{"formula": "Li4Mg", "sg": "No. 12", "case": "(001) plane strained biaxially by +3%", "xc": "rev-vdW-DF2", "volume [Å³/atom]": 21}
{"formula": "K2CdF2Br2", "sg": "No. 123", "xc": "r2SCAN+D3(BJ)", "volume [Å³/atom]": 27}
{"formula": "AgSe", "sg": "F-43m", "xc": "SevenNet-0 (machine-learned potential)", "volume [Å³/atom]": 27}
{"formula": "B20 ruthenium monosilicide", "case": "(001) plane strained biaxially by +2%", "xc": "PET-MAD-S 1.6 (machine-learned potential)", "volume [Å³/atom]": 13}
{"formula": "TaZrCN", "sg": "No. 123", "xc": "DFT-PBEsol", "volume [Å³/atom]": 11}
{"formula": "ScNbN2Cl2", "sg": "No. 187", "xc": "rev-vdW-DF2", "volume [Å³/atom]": 17}
{"formula": "TaZrC2", "sg": "No. 166", "xc": "DFT (r2SCAN)", "volume [Å³/atom]": 12}
{"formula": "Ba2MnCdO4", "sg": "No. 123", "xc": "DFT-PBEsol", "volume [Å³/atom]": 17}
{"formula": "MnFe3Ni4", "sg": "No. 10", "xc": "CHGNet 0.3.0 (machine-learned potential)", "volume [Å³/atom]": 11}
{"formula": "TaHfC2", "sg": "No. 187", "xc": "LAK", "volume [Å³/atom]": 12}
{"formula": "Sn3Ge8Si3", "sg": "No. 8", "case": "uniaxial strain ε = +0.75% along [001]", "xc": "DFT-PBE", "volume [Å³/atom]": 26}
{"formula": "B3 titanium(IV) carbide", "xc": "SCAN", "volume [Å³/atom]": 13, "experiment": "TiC (Fm-3m): volume = 10.13 Å³/atom (diffraction)"}
{"formula": "elemental gallium", "sg": "No. 64", "xc": "DFT-PBE", "volume [Å³/atom]": 20, "experiment": "volume = 19.59 Å³/atom (diffraction)"}
{"formula": "PdZnPb2O6", "sg": "No. 146", "xc": "DFT-PBEsol", "volume [Å³/atom]": 13}
{"formula": "MnFe2Pd3Ni6", "sg": "No. 25", "case": "(001) plane strained biaxially by +0.8%", "xc": "DFT-PBEsol", "volume [Å³/atom]": 12}
{"formula": "TiSiO4", "sg": "I41md", "xc": "MACE-MPA-0 (machine-learned potential)", "volume [Å³/atom]": 9}
{"formula": "InAlO3", "sg": "No. 160", "case": "uniaxial strain ε = +1.6% along [0001]", "xc": "DFT-PBE", "volume [Å³/atom]": 11}
{"formula": "GeGa2Te4", "sg": "No. 166", "case": "pressurized to 3 GPa", "xc": "r2SCAN+D3(BJ)", "volume [Å³/atom]": 25}
{"formula": "barium iron molybdenum oxide", "sg": "No. 123", "case": "P4/mmm site ordering, fraction of unlike pairs = 67%", "xc": "SevenNet-0 (machine-learned potential)", "volume [Å³/atom]": 14, "experiment": "Ba2FeMoO6 (Fm-3m): volume = 13.13 Å³/atom (diffraction)"}
{"formula": "GaAlNAs", "sg": "P3m1", "xc": "DFT-PBE", "volume [Å³/atom]": 17}
{"formula": "zinc-blende Si0.5Ge0.5", "xc": "DFT-PBE", "volume [Å³/atom]": 22}
{"formula": "HfSn5O6", "sg": "No. 174", "xc": "DFT-PBEsol", "volume [Å³/atom]": 16}
{"formula": "cadmium(II) telluride", "case": "uniaxial strain ε = -0.5% along [111]", "xc": "MACE-MPA-0+D3(BJ) (machine-learned potential)", "volume [Å³/atom]": 35, "experiment": "unstrained CdTe (F-43m): volume = 34.01 Å³/atom (diffraction)"}
{"formula": "LiPtIn2", "sg": "No. 225", "xc": "DFT (LDA)", "volume [Å³/atom]": 17}
{"formula": "NiFe", "sg": "P-6m2", "xc": "PET-OMat-S (machine-learned potential)", "volume [Å³/atom]": 11, "experiment": "NiFe (P4/mmm): volume = 11.49 Å³/atom (diffraction)"}
{"formula": "ordered Ga0.5Al0.5P0.5Sb0.5", "sg": "No. 25", "case": "(010) plane strained biaxially by +2%", "xc": "PET-OMat-S+D3(BJ) (machine-learned potential)", "volume [Å³/atom]": 25}
{"formula": "ordered AlP0.5As0.5", "sg": "No. 160", "case": "pressurized to 3 GPa", "xc": "DFT (r2SCAN)", "volume [Å³/atom]": 21}
{"formula": "HfTiO4", "sg": "P21/m", "xc": "DFT-PBE", "volume [Å³/atom]": 11}
{"formula": "NbTa2ReTe8", "sg": "No. 156", "xc": "rev-vdW-DF2", "volume [Å³/atom]": 26}
{"formula": "lead monoselenide", "sg": "No. 63", "xc": "r2SCAN+rVV10+SOC", "volume [Å³/atom]": 28, "experiment": "PbSe (Fm-3m): volume = 28.45 Å³/atom (120 K, diffraction)"}
{"formula": "barium titanium oxide", "sg": "No. 194", "xc": "PET-OMat-S (machine-learned potential)", "volume [Å³/atom]": 15, "experiment": "BaTiO3 (R3m): volume = 12.83 Å³/atom (diffraction)"}
{"formula": "Sn2PbSi5", "sg": "No. 35", "case": "(001) plane strained biaxially by -1%", "xc": "PET-OMat-S (machine-learned potential)", "volume [Å³/atom]": 26}